Calculated properties

MACE-MPA-0 (machine-learned potential) run on indium copper scandium oxide InCuSc2O4 (P-6m2, No. 187) finished: lowest optical phonon at the zone centre (negative if imaginary) = 36.19 cm⁻¹
PET-OMat-S (machine-learned potential) run on Cd4SeSTe2 (P4/mmm, No. 123) finished: elastic constant C44 = 21.34 GPa, Poisson's ratio (Hill average) = 0.294, longitudinal speed of sound in a polycrystal = 3.642 km/s, transverse speed of sound in a polycrystal = 1.966 km/s, elastic Debye temperature = 221.2 K
SCAN run on L12 Ni3Ge, 8 GPa finished: volume = 10.5 Å³ per atom
r²SCAN run on B2 cesium chloride, (110) in-plane biaxial strain of +1.5% finished: theoretical band gap = 5.85 eV [experimental value: unstrained CsCl (Pm-3m): band gap 8.2 eV]
revPBE run on Mg2PbSi (P63/mmc) finished: theoretical band gap = 0.00 eV
PBE run on copper iron selenide Cu5FeSe6 (P3m1, No. 156), (0001) in-plane biaxial strain of +3% finished: net moment = 0.24 μB per atom
PBEsol run on InBP2 (P3m1, No. 156) finished: energy of formation = 0.15 eV per atom
PBEsol run on SnSiO4 (C2/m), -1% biaxial strain in the (100) plane finished: lattice constant a = 12.14 Å, lattice constant b = 5.747 Å, lattice constant c = 8.050 Å, density = 3.081 g/cm³, mean distance to the nearest neighbour = 1.695 Å, shortest distance from Sn to its first shell of neighbours = 1.914 Å
GW (G₀W₀@PBE) run on MoSeTe (P-6m2, No. 187) (remark: doubtful) finished: theoretical smallest direct gap = 1.076 eV
HSE06@PBE run on barium lead hafnium oxide BaPbHf2O6 (P4/mmm, No. 123), sheared by +5.4% between the [100] and [001] axes finished: theoretical smallest direct gap = 4.825 eV
PBE run on GeSiO4 (Fmmm, No. 69) finished: mean electron mass = 0.53 electron masses
PBEsol run on marcasite-type FeSe2 (Pnnm), +3% uniaxial strain along [001] (remark: doubtful) finished: lowest optical phonon at the zone centre (negative if imaginary) = 150.3 cm⁻¹
r²SCAN run on silver manganese nickel oxide Ag4Mn3NiO8 (C2/m, No. 12) finished: largest spin moment on one atom = 3.790 μB
CHGNet 0.3.0+D3(BJ) (machine-learned potential) run on tungsten molybdenum selenide W3MoSe8 (Imm2, No. 44), +1% biaxial (001) strain at constant perpendicular cell length finished: energy relative to the unstrained cell = 1.531 meV/atom, mean in-plane stress, positive in tension = 1.183 GPa
LDA run on GeSi3 (Pmn21), +0.75% biaxial strain in the (001) plane finished: volume = 20.3 Å³ per atom
PBE run on CuAlTe2 (copper aluminum ditelluride) (R-3m, No. 166) finished: lowest optical phonon at the zone centre (negative if imaginary) = 46.04 cm⁻¹
PBEsol run on Li2H2SeO5 (P21, No. 4), uniaxial [001] strain of -1.6% finished: volume = 11.2 Å³ per atom [experimental value: unstrained Li2H2SeO5 (P21): volume 11.30 Å³/atom (293 K, diffraction)]
r²SCAN run on fluorite titanium dioxide finished: energy of formation = -3.10 eV per atom [experimental value: TiO2 (phase not stated): formation enthalpy -944 kJ/mol (298 K)]
r²SCAN run on intermetallic Fe2Ni5 (R-3m, No. 166) finished: theoretical band gap = 0.00 eV
PET-MAD-S 1.6 (machine-learned potential) run on indium thallium telluride InTlTe (Pnma, No. 62) (remark: doubtful: it relaxed to a cell whose proportions differ from the given one's by over 8%; without LO-TO splitting) finished: top optical phonon = 109 cm⁻¹
PBEsol0 run on lanthanum bismuth aluminum oxide LaBiAl2O6 (P-3m1, No. 164) finished: theoretical band gap = 3.92 eV
WC run on manganese niobium phosphide MnNbP2 (P-3m1, No. 164), 3 GPa finished: net moment = 0.48 μB per atom
PBE+D2 run on cadmium zinc oxide CdZn3O4 (P3m1, No. 156) finished: theoretical band gap = 0.22 eV [experimental value: CdZn3O4 (alloy, P63mc): band gap 2.46 eV (film, near-band-edge luminescence)]
PET-OMat-S (machine-learned potential) run on tin silicide SnSi2 (Cm, No. 8) finished: volume = 25.1 Å³ per atom
PBE run on SnSi4Ge5 (R3m, No. 160) finished: density of states within about 0.2 eV of the Fermi level = 0.056 states/eV per atom
PBE run on Li2VCo3O8 (R3m) finished: volume = 9.4 Å³ per atom
PBE run on hexagonal close-packed ruthenium finished: volume = 13.8 Å³ per atom [experimental value: volume 13.55 Å³/atom (diffraction)]
PBEsol run on MoP (molybdenum phosphide) (P-6m2, No. 187), +2.4% biaxial (0001) strain at constant perpendicular cell length finished: density of states within about 0.2 eV of the Fermi level = 0.443 states/eV per atom, mean Fermi velocity = 5.638 10⁵ m/s, energy relative to the unstrained cell = 23.41 meV/atom, mean in-plane stress, positive in tension = 10.67 GPa
AM05 run on yttrium scandium indium nitride YSc3InN5 (R3m, No. 160) finished: mean electron mass = 0.35 electron masses
r²SCAN run on In4AlGaAs4Sb2 (P3m1, No. 156), uniaxial [1-100] strain of -2.4% finished: energy relative to the unstrained cell = 4.290 meV/atom, uniaxial stress, positive in tension = -1.951 GPa
PBEsol run on intermetallic CoAu3 (Pm-3m, No. 221) (remark: not the ground state) finished: density of states within about 0.2 eV of the Fermi level = 1.584 states/eV per atom, mean Fermi velocity = 1.914 10⁵ m/s, spin polarisation near the Fermi level = -80.70 %, largest spin moment on one atom = 1.746 μB
GW (G₀W₀@PBE) run on lead zirconium sulfide PbZrS3 (P4mm, No. 99) finished: theoretical smallest direct gap = 2.342 eV